Calculated properties

VTiZrHfS8 (#10) by hybrid DFT (HSE06) -> highest spin magnetic moment among all atomic sites 1.112 μ_B
NiCuBaF6 (#5) by MACE-MPA-0 (machine-learned potential) -> Hill shear modulus 20.41 GPa, Young's modulus E in the Hill approximation 53.76 GPa, polycrystalline Poisson's ratio ν (Hill average) 0.317, longitudinal wave speed c_L in a polycrystal 4.232 km s⁻¹, isotropic aggregate V_S 2.192 km s⁻¹, θ_D from elastic constants 288.5 K
Cu6Pd2AuPt3 (#107), under biaxial strain of -1.5% in the (100) plane by EAM (force field) -> E_strain 2.670 meV atom⁻¹, half-trace of the in-plane stress tensor (compression negative) -2.259 GPa
Al3CoTa2 (#194) by hybrid DFT (HSE06) (remark: doubtful: it includes the strain energy of another functional's geometry) -> heat of formation -0.4 eV per atom
thoreaulite (SnTa2O6), uniaxial strain ε = +2% along [010] by r2SCAN+D3(BJ)-ATM -> average volume per atom 13 Å³/atom [experiment: unstrained SnTa2O6 (Cc): volume = 12.85 Å³/atom (diffraction)]
TiMn2Te6 (C2/m), +3% shear strain between [010] and [001] by r2SCAN+rVV10 -> computed energy band gap 0.0 eV
Y2Se3 (P-3m1) by DFT-PBEsol -> average volume per atom 26 Å³/atom
Ruddlesden-Popper HfSr2O4 (#139) by DFT (r2SCAN) -> computed energy band gap 4.3 eV
Ru3W2Ta3 (#44) by DFT (r2SCAN) -> average volume per atom 16 Å³/atom
PbSn4As2 (#1) by DFT-PBEsol -> ρ 6.634 g/cm3, nearest-neighbor distance averaged over all atoms 2.756 Å, lattice parameter a 7.068 Å, unit-cell parameter b 7.507 Å, unit cell dimension c 8.299 Å, average Pb-site bond length (4 nearest neighbors) 3.126 Å
ordered Mo0.75W0.25O3 (#8), under biaxial strain of +1% in the (001) plane by G0W0+BSE -> ground-state direct-exciton binding energy 0.583 eV, refractive index at 589 nm including excitonic effects 2.365
PtPd2Ti3Ge2Si (#38), uniaxial strain ε = +2% along [001] by DFT (r2SCAN) -> lattice parameter a 3.672 Å, unit-cell parameter b 11.32 Å, unit cell dimension c 6.654 Å, ρ 8.705 g/cm3, nearest-neighbor distance averaged over all atoms 2.552 Å, d_min(Pd–first shell) 2.480 Å
Zr2Mo2S5Te3 (#156) by rVV10 (remark: without LO-TO splitting) -> highest optical phonon frequency at Γ 364 cm⁻¹
TaLi7O6 (#146), +1% (10-10) biaxial strain, out-of-plane dimension fixed by GLLB-SC (remark: doubtful) -> m_e* 3.79 m0
CH4N2Se (#26), [100]–[001] shear strain: +3.6% by HSE06+BSE -> ground-state direct-exciton binding energy 1.042 eV, excitation energy of the lowest-lying bright excitonic state 3.404 eV, refractive index at 589 nm including excitonic effects 2.049
BaSiH6 (#225) by hybrid DFT (HSE06) -> ρ 2.064 g/cm3, nearest-neighbor distance averaged over all atoms 1.703 Å, lattice parameter a 8.201 Å, average distance from the H site to the atoms in its nearest-neighbour shell 1.587 Å
Be4FeSn (F-43m) by LAK (remark: doubtful) -> m_e* 0.20 m0
Ag3LaAs2 (P-3m1) by DFT (r2SCAN) -> onset of the high-absorption region (α ≥ 10/μm) 1.106 eV, reflectance R at λ = 589 nm 50.24 %, n(589 nm) 3.952, imaginary part of the refractive index at 589 nm 2.692, n(193 nm) 1.526, imaginary part of the refractive index at 193 nm 1.911
C14H14N4O4 (P-1) by r2SCAN+D3(BJ) -> average volume per atom 9 Å³/atom [experiment: volume = 9.93 Å³/atom (298 K, diffraction)]
MgTl2SiTeSe3 (Cm) by PET-OMat-S (machine-learned potential) -> heat of formation -0.6 eV per atom
Rh3W (#194) by DFT (r2SCAN) -> lattice parameter a 5.474 Å, unit cell dimension c 4.347 Å, ρ 14.50 g/cm3, nearest-neighbor distance averaged over all atoms 2.686 Å [experiment: a = 5.453, c = 4.35 Å (diffraction)]
PbAg2S2 (I41/amd) by hybrid DFT (HSE06) -> average volume per atom 24 Å³/atom
Al2Ir2Fe2MnTi (#115) by mBEEF -> density of states within about 0.2 eV of the Fermi energy 0.322 states/eV per atom, spin polarisation near the Fermi level 38.16 %, highest spin magnetic moment among all atomic sites 3.413 μ_B
TiLiCs2Cl6 (#164) by DFT-PBEsol -> average volume per atom 27 Å³/atom
Pb3BeS4 (#215) by DFT (LDA) -> average volume per atom 27 Å³/atom
BiK3As6Se12 (#147), uniaxial strain ε = +1% along [1-100] by DFT (r2SCAN) -> m_e* 0.36 m0
W5NbTa2 (#42) by hybrid DFT (HSE06) -> density of states within about 0.4 eV of the Fermi energy 0.472 states/eV per atom
BaCo2Ge (P63/mmc), at 1.5 GPa by DFT (r2SCAN) (remark: doubtful) -> total magnetic moment per atom 0.8 μB per atom
Ge3Pb2C3 (#187) by hybrid DFT (HSE06) -> computed energy band gap 0.0 eV
CuLaN3 (#166), in the LaCuO3 lattice by DFT (r2SCAN) -> density of states within about 0.4 eV of the Fermi energy 0.673 states/eV per atom
AuCo5 (#65) by MACE-MPA-0 (machine-learned potential) -> heat of formation 0.1 eV per atom
InCuAg2 (#156), under 8 GPa pressure by WC -> average volume per atom 16 Å³/atom